Simulation summary

We ran r²SCAN on Zn₆Pd₂Pt (C2/m, #12) ((001) in-plane biaxial strain of -0.75%) and found that its mean atomic volume is 14 A^3/atom.
We ran GGA-PBEsol on ordered Hg₀.₂Zn₀.₄Cd₀.₄S₀.₂Te₀.₈ (P1, #1) (P1 configuration, 50% heteroatomic pairs) and found that its heat of formation is -0.4 eV atom⁻¹.
We ran LDA+SOC on krypton (Fm-3m, #225) (under an applied pressure of 4 GPa) and found that its m_h* (harmonic average over directions) is 1.072 m_e.
When WHfSi₂C₄ (P3m1, #156) (P3m1 configuration, 30% heteroatomic pairs) is calculated with PET-OMAD-S (machine-learned potential), the Debye temperature from elastic constants is 423.3 K.
When PdCoTi₆ (I4/mmm, #139) is calculated with LDA (remark: doubtful: it includes the strain energy of another functional's geometry), the heat of formation is -0.2 eV atom⁻¹.
We ran PBEsol+DMFT on LiNbO3-type magnesium titanate (R3c, #161) (+0.75% axial strain in the [1-100] direction) and found that its maximum long-time d-shell magnetic moment in the paramagnetic phase is 0.000 μB and its maximum equal-time d-shell moment is 1.173 μB.
When VLi₃SSe₃ (R3m, #160) is calculated with r²SCAN, the bulk modulus B_0 is 11 GPa.
When Fe2Pd7 (P-31m) is calculated with GGA-PBEsol, the calculated energy band gap is 0.0 eV.
We ran SevenNet-0 (machine-learned potential) on Ru₇Ir (Fm-3m, #225) and found that its G_VRH is 24.31 GPa, its polycrystalline Young's modulus (Hill) is 70.89 GPa, its single-crystal elastic constant C11 is 310.6 GPa, its single-crystal elastic constant C12 is 265.8 GPa, its single-crystal elastic constant C44 is 25.70 GPa and its polycrystalline Poisson's ratio ν (Hill average) is 0.458.
We ran HSE on PbIn₂ZnAs₄ (I-42m, #121) and found that its heat of formation is -0.2 eV atom⁻¹.
We ran SevenNet-l3i5 (machine-learned potential) on ordered Hf₀.₅Zr₀.₅SnAs (Ima2, #46) and found that its heat of formation is -0.6 eV atom⁻¹.
We ran B3LYP on YAuOS (Cmme) (+2% biaxial strain in the (001) plane, other dimensions held) and found that its calculated direct gap E_g,dir is 1.819 eV.
When ordered Sr₀.₅Ca₀.₅F₂ (Cmcm, #63) is calculated with r²SCAN, the heat of formation is -4.1 eV atom⁻¹.
We ran r²SCAN+D3(BJ) on CF5NS2 (P-1) (at 6 GPa) and found that its mean atomic volume is 12 A^3/atom. When CF5NS2 (P-1) at ambient pressure is measured, the volume is 15.72 Å³/atom (diffraction).
We ran rVV10 on C₁₀H₈N₆ (P2₁/c, #14) (strained +3.38% in shear between [100] and [010]) and found that its strain energy E_s is 0.276 meV atom⁻¹ and its stress in shear is 0.275 GPa.
When ordered Ga₀.₂Al₀.₈N (Imm2, #44) (at the lattice parameters of InAl₄N₅) is calculated with r²SCAN, the G_VRH is 123.8 GPa, the polycrystalline Young's modulus (Hill) is 295.9 GPa, the polycrystalline Poisson's ratio ν (Hill average) is 0.195, the longitudinal acoustic velocity (polycrystalline average) is 9.473 km s⁻¹ and the transverse elastic wave velocity in the polycrystal is 5.830 km s⁻¹.